With DFT (PBEsol), we obtain for the (110) Heusler LiAg2Sn surface (Fm-3m) (4.6 Å thick layer) a calculated band gap of 0.00 eV.
With PBE0@PBE, we obtain for Ga2AlPAs2 (P3m1) a calculated band gap of 2.23 eV.
Calculations on Mo3Al (Immm) with DFT (PBE) yield a calculated band gap of 0.00 eV. Measurements on Mo3Al (A15, Pm-3n) find a band gap of 0 eV (a metal, no gap).
Calculations on 2H-SnS2 with DFT (r2SCAN) yield a calculated band gap of 1.76 eV. Experimentally, SnS2 (P-3m1) has a band gap of 2.3 eV (hexagonal).
Calculations on HfSnSe3S (P1) with DFT (LDA) yield a calculated band gap of 0.00 eV.
Calculations on ordered GaP0.6As0.4 (Cm) with RPBE yield a calculated band gap of 0.94 eV. As measured, GaP0.6As0.4 (alloy, F-43m) has a band gap of 2.1 eV (300 K).
Calculations on the (11-20) surface of CsKBr2 (R-3m) (9.9 Å film) with HSE06@PBE yield a calculated band gap of 4.88 eV.
Calculations on the (100) surface of InAl2Sb3 (Imm2) (8.9 Å film) with HSE06@PBE yield a calculated band gap of 1.38 eV.
Calculations on a sheet of AlInGa10Te10Se2 with DFT (PBEsol) yield a calculated band gap of 1.29 eV.
With rev-vdW-DF2, we obtain for the (010) HfPtSi surface (Pnma) (7.8 Å thick layer) a calculated band gap of 0.00 eV.
Calculations on SnSiO4 (Cmmm) with HSE06@PBE yield a calculated band gap of 3.70 eV.
With DFT (PBEsol), we obtain for the (010) YIn2N3 surface (Immm) (4.8 Å thick layer) a calculated band gap of 0.51 eV.
Calculations on the (010) InGaPAs surface (Cm) (6.1 Å thick layer) with DFT (PBEsol) yield a calculated band gap of 0.36 eV.
With HSE06@PBE, we obtain for the (11-20) ordered AlP0.5Sb0.5 surface (R3m) (4.1 Å thick layer) a calculated band gap of 2.53 eV.
With HSE06@PBE, we obtain for the (10-10) surface of AgCl (P63mc) (7.3 Å film) a calculated band gap of 2.81 eV. Experimentally, bulk AgCl (NaCl-type, Fm-3m) has a band gap of 3.25 eV (single crystal, indirect, optical absorption).
With hybrid DFT (HSE06), we obtain for a slab model of the (10-10) surface of CdSe (~11 Å thick) a calculated band gap of 2.08 eV.